Q: What does DFT (r2SCAN) give for wurtzite Al0.67Sc0.33N doped with 8.33% La on the cation sites ((0001) film at +1% biaxial strain, one quasi-random Al28Sc16La4N48 cell) (remark: not checked against measurements)?
A: The lattice parameter a is 3.367 Å and the c-axis lattice constant is 5.056 Å.

Q: What does r²SCAN+rVV10 give for perovskite-type CaTiO3 in which scandium replaces 1 of the titanium atoms and fluorine replaces 1 of the oxygen atoms in 8 formula units (lowest arrangement found, stress-free, space group P1, pseudocubic axes a ≤ b ≤ c) (remark: not checked against measurements)?
A: The lattice parameter a is 3.819 Å, the cell length b is 3.829 Å, the c lattice parameter is 3.845 Å, the cell volume divided by the number of formula units is 56.21 Å³, the mean octahedron–anion–octahedron bond angle is 152.7 deg and the max(abs(α − 90°), abs(β − 90°), abs(γ − 90°)) is 1.2 deg.

Task: estimate the DFT (LDA) result for polar orthorhombic (Pca21) HfO2 with Al on 12.5% of the cation sites and F on 6.25% of the anion sites (stress-free, one quasi-random Hf28Al4O60F4 cell) (remark: not checked against measurements; a more distorted form of the stress-free polar phase is lower).
Answer: lattice parameter a 5.186 Å, b-axis length 4.930 Å and c-axis lattice constant 4.988 Å

Q: What does DFT (r2SCAN) give for LiIrAl2 (Fm-3m, cubic)?
A: The lattice parameter a is 6.003 Å.
In experiments on it, a = 6.006 Å (diffraction).

Task: estimate the DFT-PBEsol result for perovskite SrTiO3 with 1 La for Sr and 1 Al for Ti in 4 formula units (lowest arrangement found, (001) film at 0% biaxial strain, space group P1, pseudocubic axes a ≤ b) (remark: not checked against measurements; for one orientation of the dopants).
Answer: lattice parameter a 3.860 Å, cell length b 3.860 Å, c lattice parameter 3.875 Å, cell volume divided by the number of formula units 57.73 Å³, mean octahedron–anion–octahedron bond angle 169.4 deg and max(abs(α − 90°), abs(β − 90°), abs(γ − 90°)) 0.2 deg

Task: estimate the DFT (r2SCAN) result for rock salt Al0.75Sc0.25N with In on 12.5% of the cation sites (stress-free, one quasi-random Al30Sc12In6N48 cell) (remark: not checked against measurements).
Answer: lattice parameter a 4.264 Å

Q: What does DFT (r2SCAN) give for charge-compensated Al/Ge co-doped polar orthorhombic Hf0.5Zr0.5O2 (Pca2_1) with Al on 6.25% and Ge on 3.12% of cation sites and vacancies on 1.56% of O sites (stress-free, one quasi-random Zr15Hf14Al2GeO63 cell) (remark: not checked against measurements)?
A: The lattice parameter a is 5.272 Å, the b-axis length is 5.010 Å and the c-axis lattice constant is 5.062 Å.

Task: estimate the r²SCAN+rVV10 result for Gd-doped polar orthorhombic HfO2 (Pca2₁) with Gd on 6.25% of cation sites and charge-compensating vacancies on 1.56% of O sites ((001) film at +2% biaxial strain, one quasi-random Hf30Gd2O63 cell) (remark: not checked against measurements).
Answer: lattice parameter a 5.356 Å, b-axis length 5.137 Å and c-axis lattice constant 5.018 Å

Q: What does DFT (LDA) give for Ruddlesden-Popper Sr4Ti3O10 with 2 La for Sr and 2 Al for Ti in 2 formula units (lowest arrangement found, stress-free, space group P1, the ideal Ruddlesden-Popper cell's axes a ≤ b) (remark: not checked against measurements; its symmetry isn't settled)?
A: The lattice parameter a is 3.809 Å, the cell length b is 3.809 Å, the c lattice parameter is 27.652 Å, the cell volume divided by the number of formula units is 200.55 Å³ and the mean octahedron–anion–octahedron bond angle is 173.0 deg.

Q: What does DFT (r2SCAN) give for charge-compensated Y/Ti co-doped polar orthorhombic ZrO2 (Pca2_1) with Y on 6.25% and Ti on 3.12% of cation sites and vacancies on 1.56% of O sites (stress-free, one quasi-random Zr29Y2TiO63 cell) (remark: not checked against measurements)?
A: The lattice parameter a is 5.281 Å, the b-axis length is 5.092 Å and the c-axis lattice constant is 5.120 Å.

Q: What does DFT-PBEsol give for fluorite-type LaH2 (Fm-3m)?
A: The lattice parameter a is 5.596 Å.
When LaH2 (Fm-3m) is measured, a = 5.646 Å (diffraction).

Q: What does DFT (r2SCAN) give for TiNiSi-type LaPtSn (Pnma, orthorhombic) (axes b < a < c)?
A: The lattice parameter a is 7.631 Å, the b-axis length is 4.695 Å and the c lattice constant is 8.099 Å.
Experiment gives LaPtSn (Pnma) a = 7.559, b = 4.66, c = 8.05 Å (diffraction, on the paper's own axes).